## AlN, neutral nitrogen interstitial (N_i), 36-atom cell
HSE06@PBE results
computed widest gap near the Fermi level: 1.876 eV
computed gap between filled and empty levels: 1.734 eV
net spin moment of the cell: 1 μB
largest spin moment on one atom: 0.211 μB
expt.: undoped AlN (wurtzite, P63mc): band gap = 6.2 eV (300 K, direct)

## monoclinic CdZn4Se5 [Cm]
DFT-PBEsol results
computed widest gap near the Fermi level: 0.793 eV
computed gap between filled and empty levels: 0.793 eV
expt.: Cd0.2Zn0.8Se (alloy, zincblende, F-43m): band gap = 2.37 eV (film, 300 K, spectroscopic ellipsometry)

## trigonal Ga4SeS3 [P3m1], substitutional cadmium impurity at the gallium site (CdGa) (site 3 of 4), 1 in 16
DFT-HSE06 results
computed widest gap near the Fermi level: 1.573 eV
computed gap between filled and empty levels: 0.000 eV

## tetragonal InGaAl2P4 [P-4m2], substitutional bismuth impurity at the phosphorus site (BiP) (next to 2 Al and 2 Ga), 12.5% Bi
PBE0@PBE results
computed widest gap near the Fermi level: 2.241 eV
computed gap between filled and empty levels: 2.241 eV